DFT results

Crystal; Symmetry; System; observed; Theory; B_0 [GPa]
orthorhombic Mn5B6; Cmmm, no. 65; in the ferromagnetic phase; -; PBEsol; 273
Pd5Mg; P-62m; -; -; PBEsol; 166
cubic YAgCuGa; F-43m, no. 216; -; -; PBEsol; 97
rhombohedral Ga5Al3N4P4; R3m, no. 160; -; -; SevenNet-0 (machine-learned potential); 101
trigonal Sr2CN2H2; P-3m1, no. 164; -; -; AM05; 48
Ti4MnSe8; R-3m; -; -; PET-OMat-S (machine-learned potential); 41
rhombohedral Ta2Co3Ir; R-3m, no. 166; -; -; PET-OMat-S (machine-learned potential); 245
β-InSe; P63/mmc, no. 194; initial space group P63/mmc; InSe (3-layer polytype, R3m): bulk modulus = 35 GPa (ultrasonic measurement); r²SCAN+D3(BJ); 27
cubic TiMnIrGe; F-43m, no. 216; -; -; PBEsol; 244
trigonal In3Ga3P2As4; P3m1, no. 156; -; -; r²SCAN; 67
monoclinic TaWTi2C4; C2/m, no. 12; -; -; PET-OMat-S (machine-learned potential); 288
tetragonal ordered Sr0.2Ca0.8Ag; P4/mmm, no. 123; -; -; r²SCAN; 38
Cd2Hg2SSe3; P3m1; -; -; r²SCAN; 53
tetragonal MgHfBi; P4/nmm, no. 129; -; -; PET-OMat-S (machine-learned potential); 60
cubic Y2MnS4; Fd-3m, no. 227; -; -; PBEsol; 69
tetragonal MgAu5P; P4/mmm, no. 123; -; -; SevenNet-l3i5 (machine-learned potential); 105